{"formula": "monoclinic HfZrO4", "sg": "No. 7", "case": "(001)-plane biaxial strain: -0.5%", "xc": "DSH+SOC", "computed direct gap Eg,dir [eV]": 6.932}
{"formula": "rhombohedral CdGa4As4S", "sg": "No. 160", "xc": "SCAN0", "computed direct gap Eg,dir [eV]": 2.043}
{"formula": "K4H2O2BrCl", "sg": "Pm", "xc": "DFT-HSE06", "computed direct gap Eg,dir [eV]": 5.290}
{"formula": "rhombohedral Ga3AlBP5", "sg": "No. 160", "case": "uniaxial strain ∥ [11-20]: -2.25%", "xc": "DFT-r2SCAN", "computed direct gap Eg,dir [eV]": 0.951}
{"formula": "Y4Te3S4", "sg": "C2/m", "xc": "HISS", "computed direct gap Eg,dir [eV]": 2.405}
{"formula": "YAlO2S", "sg": "P4mm", "xc": "DFT-PBEsol", "computed direct gap Eg,dir [eV]": 3.408}
{"formula": "monoclinic Hg2Ge2P3As", "sg": "No. 5", "xc": "revPBE0", "computed direct gap Eg,dir [eV]": 1.130}
{"formula": "fergusonite LaNbO4", "case": "(001)-plane biaxial strain: +2.4%", "xc": "DFT-HSE06", "computed direct gap Eg,dir [eV]": 5.820, "experiment": "LaNbO4 (C2/c): optical gap = 4.35 eV (from a fit that allows for excitons, at an unstated temperature, by diffuse reflectance, on a powder)"}
{"formula": "rhombohedral InAl3P2As2", "sg": "No. 160", "xc": "DFT-HSE06", "computed direct gap Eg,dir [eV]": 2.487}
{"formula": "monoclinic CoAsO4", "sg": "No. 12", "case": "(100)-plane biaxial strain: +2.4%", "xc": "LDA+U", "computed direct gap Eg,dir [eV]": 2.423}
{"formula": "orthorhombic ZnInNO", "sg": "No. 26", "xc": "DFT-PBEsol", "remark": "doubtful: the gap is so narrow that the bands may be crossed or inverted", "computed direct gap Eg,dir [eV]": 0.147}
{"formula": "hexagonal KCdP", "sg": "No. 187", "xc": "HSE03", "computed direct gap Eg,dir [eV]": 0.842}
{"formula": "cubic Ra2YSbO6", "sg": "No. 225", "xc": "DFT-HSE06", "computed direct gap Eg,dir [eV]": 5.359}
{"formula": "MgZnO2", "sg": "P4/mmm", "case": "-0.5% uniaxial strain along [110]", "xc": "DFT-HSE06", "computed direct gap Eg,dir [eV]": 4.681, "experiment": "MgZnO2 (alloy, P63mc): band gap = 4.5 eV (film)"}
{"formula": "tetragonal BaWSe4", "sg": "No. 141", "case": "under biaxial strain of +2% in the (001) plane, other dimensions fixed", "xc": "WC", "computed direct gap Eg,dir [eV]": 1.069}
{"formula": "rhombohedral Bi3InSe6", "sg": "No. 160", "xc": "optB88-vdW", "computed direct gap Eg,dir [eV]": 0.440}
{"formula": "trigonal SiO2", "sg": "No. 164", "xc": "B3PW91", "computed direct gap Eg,dir [eV]": 9.012, "experiment": "SiO2 (P42/mnm): optical gap = 8.75 eV (single crystal, 290 K, optical absorption threshold)"}
{"formula": "tetragonal Li2RaSiSe4", "sg": "No. 121", "xc": "HISS", "computed direct gap Eg,dir [eV]": 3.316, "harmonic mean of the directional hole effective masses [m_0]": 0.759, "polycrystalline shear modulus in the Voigt-Reuss-Hill approximation [GPa]": 19.00, "Young's modulus (Voigt–Reuss–Hill average) [GPa]": 48.86, "single-crystal elastic constant C11 [GPa]": 64.41, "single-crystal elastic constant C12 [GPa]": 32.43}
{"formula": "rhombohedral GaAl4PSb4", "sg": "No. 160", "xc": "DFT-r2SCAN", "computed direct gap Eg,dir [eV]": 0.538}
{"formula": "beta-oxalic acid (C2H2O4)", "xc": "DD-PBE0", "computed direct gap Eg,dir [eV]": 7.679}
{"formula": "CsAcSeTe", "sg": "R3m", "case": "-2.4% uniaxial strain along [0001]", "xc": "TASK", "computed direct gap Eg,dir [eV]": 3.806}
{"formula": "tetragonal NaGaO2", "sg": "No. 122", "case": "(100)-plane biaxial strain: -1%", "xc": "DFT-HSE06", "computed direct gap Eg,dir [eV]": 4.541}
{"formula": "rhombohedral RbNbO3", "sg": "No. 160", "case": "at the lattice parameters of KNbO3", "xc": "DFT (LDA)", "computed direct gap Eg,dir [eV]": 2.209}
{"formula": "tetragonal YLuPBiO8", "sg": "No. 119", "xc": "DFT (LDA)", "computed direct gap Eg,dir [eV]": 1.264}
{"formula": "orthorhombic AlNbO4", "sg": "No. 65", "xc": "DFT-PBEsol", "computed direct gap Eg,dir [eV]": 1.449}
{"formula": "rhombohedral YAgOS", "sg": "No. 166", "xc": "evGW0@r²SCAN", "computed direct gap Eg,dir [eV]": 2.096}
{"formula": "rhombohedral Sc2S2Se", "sg": "No. 166", "xc": "HSE06+D3", "computed direct gap Eg,dir [eV]": 3.345}
{"formula": "cubic Cs2SiCl6", "sg": "No. 225", "xc": "DFT-HSE06", "computed direct gap Eg,dir [eV]": 4.895}
{"formula": "trigonal La3YS6", "sg": "No. 156", "xc": "DFT-HSE06", "computed direct gap Eg,dir [eV]": 3.132}
{"formula": "monoclinic MgSbO2F", "sg": "No. 11", "case": "under uniaxial strain of +2% in the [001] direction, other dimensions fixed", "xc": "r²SCANh", "computed direct gap Eg,dir [eV]": 4.841}
{"formula": "monoclinic ZrSSe", "sg": "No. 11", "xc": "DFT-HSE06", "computed direct gap Eg,dir [eV]": 1.500}
{"formula": "triclinic ZnScInSSe3", "sg": "No. 1", "xc": "DFT (LDA)", "computed direct gap Eg,dir [eV]": 1.952}